DFT results

crystal	space group	case	method	remark	calculated band gap [eV]	experiment
MgMoO₄ (magnesium molybdenum oxide)	No. 88	-	DD-r²SCANH	-	4.53	MgMoO4 (C2/m): optical gap 4.97 eV (the energy at which the edge's Urbach tails converge, from 100 to 500 K, by optical absorption, on a single crystal)
Fe10CoPd	P-1	-	HSE06	-	0.00	-
Cr₂SnC (chromium tin carbide)	No. 160	-	PBEsol	-	0.00	-
NbWCu₂Rh₂ intermetallic	No. 44	-	TM	-	0.00	-
ZnSnO₃ (zinc tin oxide)	No. 38	-	HSE06	-	2.18	ZnSnO3 (R-3): optical gap 3.7 eV (at an unstated temperature, by optical absorption)
NbC	P-6m2	+0.8% uniaxial strain along [0001]	HSE06	-	0.00	unstrained NbC (Fm-3m): band gap 0 eV (a metal, no gap)
Li₃NbS₂Se₂	No. 35	+1.6% biaxial strain in the (100) plane, other dimensions held	AM05	-	2.51	-
Na₃CaYSe₄ (sodium calcium yttrium selenide)	No. 215	-	GW (G0W0 from PBEsol)	-	3.88	-
ordered PbS₀.₆Se₀.₂Te₀.₂	No. 160	-	HSE06	-	0.89	-
Y₂C₃N₆	No. 12	+2.4% biaxial strain in the (001) plane, other dimensions held	vdW-DF3-opt1	-	2.40	-
Ca₂BiSbO₆	No. 12	on the lattice of Ba2BiSbO6	PBEsol	-	1.84	-
ordered Pb₂ZnSe₁.₅Te₁.₅	No. 12	at 3 GPa	SOGGA	-	0.00	-
KAg2AuS2	C2/c	-	HSE06	-	2.41	-
Ba₂RuFeO₆ (barium ruthenium iron oxide)	No. 225	-	HSE06	doubtful	1.43	-
In6GaAs6Sb	R3m	+3.6% biaxial strain in the (0001) plane	HSE06	-	0.00	-
ordered Ag₂GeS₂Te₀.₅Se₀.₅	No. 8	+2% biaxial strain in the (001) plane	CAM-B3LYP	-	4.12	-
Tl4SSe	C2/m	-0.8% biaxial strain in the (010) plane	LDA	-	0.00	-
Cd₂Al₂S₄Se	No. 164	-	HSE06+D3(BJ)	-	1.41	-
LiLa₂AgO₂Se₂	No. 115	-	HSE06	-	3.01	-
RbTe	Pbam	+2.4% uniaxial strain along [100]	r2SCAN	-	1.12	-
IrCuZnGa intermetallic	No. 119	+2.4% biaxial strain in the (001) plane, other dimensions held	TASK	-	0.00	-
21H-SiC	P3m1	-2% biaxial strain in the (0001) plane	r2SCAN	-	1.87	unstrained SiC (4H): band gap 3.2 eV (approximate value)
beta-FeSi₂	-	at 6 GPa	M08-SO	-	3.85	FeSi2 (β, Cmce) at ambient pressure: band gap 0.86 eV (quasidirect)
C₈H₄As₂	No. 14	-	r²SCAN+D3(BJ)	-	1.61	-
MgLa₂SiSe₆	No. 148	-	r²SCANh	-	1.36	-
Ba₂TiSnO₆ (barium titanium tin oxide)	No. 225	-2.25% biaxial strain in the (001) plane	PBEsol	doubtful	3.13	-
Hf₄SnS₆Se₄	No. 156	at 0.5 GPa	HSE06	-	1.24	-
Na₂ZnBr₄ (sodium zinc bromide)	No. 65	-	HSE06	-	4.49	-
RbKCl2F12	R-3	+2% biaxial strain in the (11-20) plane	M06-2X	-	7.48	-
PbCoS2	P4/nmm	spins ferromagnetic	HSEsol	-	0.00	-
Sb2STe2	C2/m	-	HSE06+D3(BJ)	-	0.00	-
Hf3NbN4	Fmmm	-	r2SCAN	-	0.00	-